DFT results

With PET-OMat-S (machine-learned potential), we obtain for BaCeO2F2 in R3m, #160 (-1% equibiaxial strain in (10-10)) a mean atomic volume of 16.8 A^3/atom. With SevenNet-l3i5 (machine-learned potential), we obtain for InAlO3 in R3c, #161 a C44 of 83.13 GPa, a VRH Poisson's ratio of 0.268, a polycrystalline longitudinal sound velocity of 6.969 km s⁻¹, a shear sound speed (polycrystalline) of 3.925 km s⁻¹ and a Debye temperature from elastic wave velocities of 592.5 K. Calculations on SiSn in P63mc (+1% biaxial strain in the (0001) plane) with GFN1-xTB (tight binding) yield a lowest Γ-point phonon frequency excluding acoustic modes (imaginary reported as negative) of 25.99 cm-1. With GGA-PBEsol, we obtain for Mg6N2PSb in P4/mmm (remark: without LO-TO splitting) an ω_max(Γ) of 563 cm-1. With DFT-LDA, we obtain for ordered Cs0.5Rb0.5I4 in Pc, #7 a calculated Eg of 1.44 eV. Calculations on ScAl5N6 in C2/m, #12 (-1% uniaxial strain parallel to [010]) with GGA-PBEsol (remark: doubtful) yield an electron effective mass m* of 0.46 m₀. With GGA-PBE, we obtain for Mn3IrN in Pm-3m (+0.5% biaxial strain in the (001) plane) (remark: doubtful) a mean atomic volume of 10.7 A^3/atom. When unstrained Mn3IrN (Pm-3m) is measured, the volume is 11.98 Å³/atom (diffraction). Calculations on TiZr3S2Se6 in Pm with PBE+D3(BJ) yield a ΔEf of -1.35 eV atom⁻¹. Calculations on 2H-MoTe2 in P63/mmc (+4.5% biaxial strain in the (0001) plane) with DFT-LDA (remark: without LO-TO splitting) yield an ω_max(Γ) of 286 cm-1. In the lab, unstrained MoTe2 (P63/mmc) shows a highest zone-centre phonon of 290 cm⁻¹ (micro-Raman). Calculations on ordered Sn0.5Si0.5S2 in P-4m2, #115 with GW (G0W0 from PBE) yield a calculated lowest direct band-gap energy E_dir of 2.700 eV. Calculations on Mg2ZnO3 in P-3m1 with RPBE yield a calculated Eg of 2.80 eV. With PET-OMat-S (machine-learned potential), we obtain for ordered Zr0.5Ti0.5O2 in C2/m, #12 (+1.5% equibiaxial strain in (010)) a lowest Γ-point phonon frequency excluding acoustic modes (imaginary reported as negative) of 93.85 cm-1. With DFT-LDA, we obtain for CdSn3O4 in P4mm, #99 (in the MgSn3O4 lattice) (remark: doubtful: the gap is so narrow that the bands may be inverted) an electron effective mass m* of 0.82 m₀. With revPBE, we obtain for Pd3Au2CuSn6 in P-3m1, #164 a density of electronic states g(E) within roughly 0.4 eV on either side of the Fermi level of 0.411 states/eV per atom. With GGA-PBE, we obtain for La2CuMg in P4/mmm, #123 a mean atomic volume of 27.7 A^3/atom. With GLLB-SC, we obtain for ordered W0.5Mo0.5Se2 in P-6m2, #187 (+2.4% equibiaxial strain in (0001)) an electron effective mass m* of 0.71 m₀.